1. ordered Sn$_{0.5}$Ge$_{0.25}$Si$_{0.25}$ (space group R3m), -1.5% biaxial strain parallel to (0001): evGW0@r2SCAN calculated band gap 0.66 eV
2. BaSr$_2$Tl$_3$Sn$_3$H$_3$ (space group R3): GGA-PBEsol elastic constant C44 24.42 GPa, Poisson's ratio (Hill average) 0.235, longitudinal speed of sound in a polycrystal 3.071 km/s, transverse speed of sound in a polycrystal 1.809 km/s, elastic Debye temperature 204.0 K
3. MnCo2Sn3 (space group Cmmm), -1% biaxial strain in the (100) plane: r2SCAN meta-GGA lowest optical phonon at the zone centre (negative if imaginary) 91.96 cm⁻¹
4. ordered AgMgInTe$_{0.5}$Se$_{2.5}$ (space group P1): GGA-PBEsol volume 27.9 Å³/atom
5. ScIr$_2$Ga (space group Fm-3m), +2% (110) biaxial strain, out-of-plane dimension fixed: SCAN+rVV10 calculated band gap 0.00 eV
6. SrBi$_2$ZrO$_6$ (space group R3), at 6 GPa: r2SCAN meta-GGA lowest optical phonon at the zone centre (negative if imaginary) 89.77 cm⁻¹, mean electronic relative permittivity 5.346, long-wavelength refractive index (mean over directions) 2.312, birefringence (extraordinary less ordinary index) -0.096
7. hexagonal zinc telluride (space group P6$_3$mc): HSE06 hybrid DFT calculated band gap 2.25 eV; vs experiment: ZnTe (P63mc): band gap = 2.3 eV (nanostructure, micro-photoluminescence of single nanowires at room temperature)
8. MgHg$_2$Pb$_2$S$_5$ (space group Imm2): GW (G₀W₀@PBEsol) calculated smallest direct gap 1.396 eV